FeAl$_{3}$O$_{6}$ [Pc, No. 7]; PBE+U; total magnetic moment per atom: 0.00 μB per atom
O3-type NaCrS$_{2}$; DFT-LDA; total magnetic moment per atom: 0.75 μB per atom
cubic SrRuO$_{3}$, at 7.5 GPa; r2SCAN meta-GGA; total magnetic moment per atom: 0.41 μB per atom; vs observed: SrRuO3 (orthorhombic distorted perovskite (GdFeO3 type), Pnma) at ambient pressure: saturation moment per atom = 0.28 μB (high-field magnetization)
CdFeO$_{2}$ [P4/mmm, No. 123]; rev-vdW-DF2; total magnetic moment per atom: 0.79 μB per atom
VHfZrNbO8 [I-4]; r2SCAN+D3(BJ); total magnetic moment per atom: 0.17 μB per atom
corundum V$_{2}$O$_{3}$, +0.75% biaxial strain parallel to (0001); DFT (PBEsol); total magnetic moment per atom: 0.44 μB per atom
V$_{2}$SSe$_{3}$, isolated sheet, using the W$_{2}$SSe$_{3}$ cell parameters; r2SCAN meta-GGA; total magnetic moment per atom: 0.33 μB per atom
FeCoPdNi [Pmmm], -3% uniaxial strain along [100]; r2SCAN meta-GGA; total magnetic moment per atom: 1.45 μB per atom; vs observed: unstrained Fe0.25Co0.25Ni0.25Pd0.25 (alloy, Fm-3m): saturation moment per atom = 1.478 μB (magnetization isotherm at 50 K)
Co3Ir [Pmm2], +3% biaxial strain in the (001) plane; DFT (PBEsol); total magnetic moment per atom: 1.40 μB per atom
MgNiTi$_{2}$O$_{6}$ [R3, No. 146], +2% biaxial strain parallel to (0001); HSE06 hybrid DFT; total magnetic moment per atom: 0.20 μB per atom
MnBr2 [C2/m]; HSEsol; total magnetic moment per atom: 0.00 μB per atom
CrAsSe$_{4}$, isolated sheet, -1.5% in-plane biaxial strain; DFT-LDA; total magnetic moment per atom: 0.30 μB per atom
Ru3Co6Cu5 [P3m1], -0.5% uniaxial strain along [0001]; DFT (PBEsol) (remark: doubtful); total magnetic moment per atom: 0.52 μB per atom
La$_{2}$FeAlO$_{6}$ [P4/mmm, No. 123], at 12 GPa; RPBE; total magnetic moment per atom: 0.24 μB per atom
SrTi2ZrO6 [P4/mmm], at 8 GPa; DFT (PBE) (remark: doubtful); total magnetic moment per atom: 0.00 μB per atom
Zr$_{4}$Cr$_{3}$N$_{7}$ [C2/m, No. 12], under uniaxial strain of -1% in the [100] direction; DFT-LDA; total magnetic moment per atom: 0.52 μB per atom